First-principles data

formula, space group, case, method, remark, average volume per atom [Å³/atom], experiment
LiNbO3-type MgTiO3, -, +1.5% uniaxial strain along [1-100], PBEsol, -, 10.2, unstrained MgTiO3 (R-3): volume 10.26 Å³/atom (diffraction)
HfZrO4, Pm, -, PBEsol, -, 11.1, -
YP, Fm-3m, -, LDA, -, 21.5, volume 22.69 Å³/atom (diffraction)
LaGdH2I4, C2/m, -, PET-OMat-S+D3(BJ) (machine-learned potential), -, 27.5, -
TiNb9, P4/mmm, -, SevenNet-l3i5 (machine-learned potential), -, 18.1, -
ZrTaSn2S8, P2/m, +1.2% biaxial strain in the (100) plane, SCAN+rVV10, -, 22.9, -
V3Se4, P-1, +1.5% uniaxial strain along [001], PBEsol, -, 17.1, unstrained V3Se4 (C2/m): volume 18.24 Å³/atom (diffraction)
Pb2FeNbO6, Fm-3m, +1.6% uniaxial strain along [110], PBEsol, not the ground state, 12.7, -
Sr2CoGe, R3m, -1% uniaxial strain along [0001], SG4, -, 29.7, -
CoNi3, P-6m2, -, N12, -, 10.4, -
Ag2HgSiSeTe3, Cm, Cm order with 50% unlike pairs, PBEsol, -, 29.3, -
Ni3Sn2In, Cmcm, -, r2SCAN, -, 17.1, -